When ScHfPtZn [No. 99] is calculated with MN15-L (remark: doubtful), the density of states within about 0.2 eV of the Fermi level is 0.494 states/eV per atom and the mean Fermi velocity is 4.002 10⁵ m/s.
When Cd2GeS4 [No. 121] is calculated with MACE-MPA-0 (machine-learned potential), the lowest optical phonon at the zone centre (negative if imaginary) is 51.38 cm⁻¹.
When CuIn3Sb2Te2 [No. 115] (uniaxial strain ∥ [100]: -2%) is calculated with PET-OMAD-S (machine-learned potential), the energy relative to the unstrained cell is 2.072 meV/atom and the uniaxial stress, positive in tension is -1.028 GPa.
When Ca2AuN [R-3m] is calculated with DFT-r2SCAN, the mean electron mass is 0.17 electron masses.
We ran DFT-r2SCAN on Sr3Lu2Ag2O5Se2 [No. 139] (remark: without LO-TO splitting) and found that its top optical phonon is 717 cm⁻¹.
We ran PET-OMat-S (machine-learned potential) on La2Rh3Ge [No. 166] (-1.5% isotropic strain within the (0001) plane) and found that its volume is 18.9 Å³ per atom.
We ran PET-OMat-S (machine-learned potential) on LiPtGa [No. 194] (cell parameters taken from ZrPtGa) and found that its lowest optical phonon at the zone centre (negative if imaginary) is -67.00 cm⁻¹.
We ran DFT-r2SCAN on BaNi4O8 [No. 166] and found that its lattice constant a is 5.669 Å, its lattice constant c is 19.03 Å, its density is 4.704 g/cm³ and its mean distance to the nearest neighbour is 1.946 Å.
We ran DFT-HSE06 on rock-salt vanadium(IV) carbide (+3.38% shear, axes [110] and [001]) and found that its calculated band gap is 0.00 eV. In experiments on unstrained VC (NaCl type, Fm-3m), the band gap is 0 eV (a metal, no gap).
We ran DFT-HSE06 on Sr2ThAg2S5 [C2/m] and found that its calculated smallest direct gap is 2.343 eV.
When Ca3SiO [No. 74] is calculated with SCAN0, the calculated smallest direct gap is 1.295 eV. Experimentally, Ca3SiO (Imma) has a band gap of 0.87 eV (powder, diffuse reflectance).
When Pb7Ge4Si [No. 156] is calculated with PET-OMat-S (machine-learned potential), the energy of formation is 0.30 eV per atom.
We ran DFT-PBEsol on Bi2O2Se [I4/mmm] and found that its volume is 18.2 Å³ per atom. Measurements on it find a volume of 18.49 Å³/atom (diffraction).
When Pb3CdS2Se2 [No. 160] (+3.6% shear, axes [11-20] and [1-100]) is calculated with DFT-r2SCAN, the lowest optical phonon at the zone centre (negative if imaginary) is 28.40 cm⁻¹.
When BeCd2Hg2Se5 [No. 119] is calculated with DFT-HSE06, the calculated band gap is 0.90 eV.
We ran DFT-PBEsol on Tl2H2I3Br [Fmm2] (-1% biaxial strain in the (001) plane) (remark: without LO-TO splitting) and found that its top optical phonon is 1117 cm⁻¹.
When lithium niobate-type magnesium titanium trioxide is calculated with PET-OMat-S (machine-learned potential), the volume is 10.5 Å³ per atom. In experiments on MgTiO3 (R-3), the volume is 10.26 Å³/atom (diffraction).
We ran DFT-r2SCAN on ordered MgInI0.5Br1.5Cl [No. 69] and found that its volume is 29.2 Å³ per atom.
When LiBeP [No. 166] is calculated with DFT-r2SCAN, the energy of formation is -0.63 eV per atom.
When B2PAs [No. 122] (uniaxial strain ∥ [110]: -3%) is calculated with GFN1-xTB (tight binding), the volume is 12.2 Å³ per atom.
We ran BEEF-vdW on Ta2PtPd [No. 65] and found that its energy of formation is -0.41 eV per atom.
When RbLi2AsBr6 [No. 148] is calculated with AM05, the calculated band gap is 3.12 eV.
We ran MACE-MPA-0 (machine-learned potential) on VInSbF6 [P3] and found that its volume is 20.3 Å³ per atom.
When Ca3AlN [No. 221] is calculated with DFT-PBEsol, the energy of formation is -0.55 eV per atom.
When hexagonal Ni3In ((11-20) biaxial strain, ε∥ = +4.5%, ε⊥ = 0) is calculated with N12, the net moment is 0.09 μB per atom.
We ran DFT-HSE06 on barium aluminum tantalate (Ba2AlTaO6) [No. 47] (cell parameters taken from Pb2AlTaO6) and found that its calculated smallest direct gap is 2.507 eV.
We ran PET-OMAD-S+D3(BJ) (machine-learned potential) on wurtzite zinc monoxide [No. 186] (uniaxial strain ∥ [1-100]: -0.5%) (remark: without LO-TO splitting) and found that its top optical phonon is 540 cm⁻¹. When ZnO (P63mc) is measured, the highest zone-centre phonon is 552 cm⁻¹ (the silent B1 mode, at 10 K, by inelastic neutron scattering, on a single crystal).
We ran DFT-PBEsol on YInGa2N4 [No. 82] and found that its volume is 13.8 Å³ per atom.
When Cd3Al2GaSb3Te3 [No. 8] is calculated with PET-MAD-S 1.6 (machine-learned potential), the bulk modulus is 43 GPa.
When Mg2YPd3 [No. 123] is calculated with DFT-HSE06, the volume is 17.9 Å³ per atom.
We ran GFN1-xTB (tight binding) on gallium mononitride (GaN) [No. 194] and found that its volume is 11.3 Å³ per atom. When GaN (P63mc) is measured, the volume is 11.52 Å³/atom (diffraction).
When TaPO5 [P4/nmm] (at 10 GPa) is calculated with HSE06+BSE, the binding energy of the lowest direct exciton is 1.139 eV, the energy of the lowest bright exciton is 4.977 eV and the refractive index at 589 nm with excitons is 2.110.